First-principles data

When skutterudite CoAs3 (Im-3, no. 204) is calculated with PET-OMat, harmonic, on a structure that the potential relaxed and DFT didn't (remark: without LO-TO splitting), the highest zone-center phonon is 296 cm-1.

When C14 LaOs2 is calculated with GGA-PBEsol, the formation energy is -0.02 eV/atom.

When orthorhombic CaTa2O6 (on the r2SCAN structure) is calculated with r2SCAN with independent particles and HSE06's gap, the electronic permittivity is 4.30.

We ran vdW-DF3-opt2 on double perovskite Ba2MgWO6 (remark: without LO-TO splitting) and found that its highest zone-center phonon is 798 cm-1. Experimentally, Ba2MgWO6 (Fm-3m) has a highest zone-centre phonon of 812 cm⁻¹ (powder, Raman).

We ran optB88-vdW on orthorhombic perovskite CaZrO3 and found that its bulk modulus is 157 GPa. When it is measured, the bulk modulus is 154 GPa (high-pressure diffraction).

We ran MS2 on Ce1 Sn3 (Pm-3m, no. 221) and found that its spin moment of Ce is 1.00 μB.

We ran optB86b-vdW on Cu2ZnGeSe4 (I-4) and found that its lattice constant a is 5.630 Å and its lattice constant c is 11.163 Å. Experiment gives it a = 5.607, c = 11.04 Å (powder XRD).

When Cu6 La4 Mn1 S10 (P-1, no. 2) is calculated with r2SCANh, the calculated least direct gap is 2.44 eV.

When Ca1 O1 S1 Zn1 (P6_3mc, no. 186) is calculated with r2SCAN+D4, the calculated band gap is 3.44 eV. Experiment gives it an optical gap of 4.5 eV (the peak of the host exciton's band, not its onset, at 10 K, by luminescence excitation spectroscopy, on a powder).

When ferroelectric NaNO2 is calculated with r2SCAN+D4, the lattice constant a is 3.463 Å, the lattice constant b is 5.378 Å and the lattice constant c is 5.491 Å. Measurements on NaNO2 (Imm2) find a = 3.642, b = 5.375, c = 5.653 Å (diffraction, on the paper's own axes).

We ran DFT-LDA on magnesite (MgCO3) (R-3c) and found that its lattice constant a is 4.598 Å and its lattice constant c is 14.593 Å. Experimentally, it has a = 4.633, c = 15.016 Å (magnesite).

We ran HSE06+D3 on InSb-I and found that its electronic permittivity is 13.1. As measured, it has an electronic permittivity of 15.5 (single crystal, low-frequency limit of interband (electronic) response).

We ran r2SCAN0 on α-CuInSe2 and found that its isotropic shear modulus is 24.5 GPa, its isotropic Young's modulus is 64.9 GPa, its isotropic Poisson's ratio is 0.325, its elastic constant C11 is 80.3 GPa, its elastic constant C12 is 51.5 GPa and its elastic constant C13 is 52.6 GPa. In the lab, it shows a shear modulus of 21.81 GPa (polycrystal, 295 K, from pulse-echo speeds of sound), a Young's modulus of 68.8 GPa (chalcopyrite, ultrasound) and a Poisson's ratio of 0.35 (polycrystal, 295 K, from pulse-echo speeds of sound).

We ran vdW-DF3-opt2 on monoclinic MoO2 (P21/c) and found that its lattice constant a is 5.549 Å, its lattice constant b is 4.878 Å, its lattice constant c is 5.639 Å and its cell angle β is 120.09 degrees. As measured, MoO2 (P21/c) has a = 5.618, b = 4.867, c = 5.637 Å (monoclinic, powder XRD, on the paper's own axes).

When CaC2 (I4/mmm) is calculated with r²SCAN, the volume is 15.9 Å³/atom. Experiment gives CaC2 (P-1) a volume of 16.32 Å³/atom (diffraction).

When PbVO3Cl (Pnma) is calculated with GGA-PBEsol, the lattice constant a is 10.088 Å, the lattice constant b is 5.246 Å and the lattice constant c is 7.112 Å. In the lab, it shows a = 10.022, b = 5.288, c = 7.171 Å (single crystal, 153 K, single-crystal X-ray diffraction, on the paper's own axes).